DFT results

With HSE06, we obtain for Zn4Ge4TeSe3 in No. 156 (remark: doubtful: this method may have relaxed the cell to another structure than the given one) a bulk modulus B of 16 GPa.
With HISS, we obtain for low-temperature triclinic iridium ditelluride a calculated band gap of 0.0 eV. Measurements on IrTe2 (C2/m) find a band gap of 0 eV (a metal, no gap).
Calculations on an arsenic-on-vanadium substitution in alpha-divanadium pentoxide in No. 59 (6.25% As-doped) with SCAN+rVV10 yield a calculated largest energy gap near the Fermi level of 1.775 eV and a calculated E_LUMO − E_HOMO of 1.775 eV. As measured, undoped V2O5 (orthorhombic layered (Pmmn)) has an optical gap of 2.3 eV (single crystal, 300 K, transmission EELS).
With HSEsol, we obtain for Ti5Te4 in No. 87 an electronic density of states near the Fermi level (within about 0.4 eV) of 0.549 states/eV per atom.
With r2SCAN+SOC, we obtain for Nb2RuAl3(10-10) in No. 194 (4.5 Å thick film) an electronic density of states near the Fermi level (within about 0.2 eV) of 0.508 states/eV per atom.
Calculations on a 2D slab of diantimony trisulfide (Sb2S3) in No. 2 (N = 2 layers) with HSE12s yield a calculated minimum direct band gap of 3.076 eV and a directionally averaged hole effective mass (harmonic mean) of 1.721 m_0. Experimentally, bulk Sb2S3 (Pnma) has a smallest direct gap of 1.72 eV (single crystal, optical absorption).
Calculations on an iodine-on-tellurium substitution (next to 3 Pd) in HfPdTe4 in No. 164 (1/16 substitution) with MACE-MPA-0 (machine-learned potential) (remark: doubtful: it includes the strain energy of another functional's geometry) yield a substitution energy E_sub of 0.0 eV.
With GGA-PBEsol, we obtain for a scandium-on-vanadium substitution in wolframite-type indium orthovanadate (1/4 substitution) a substitution energy E_sub of 1.8 eV.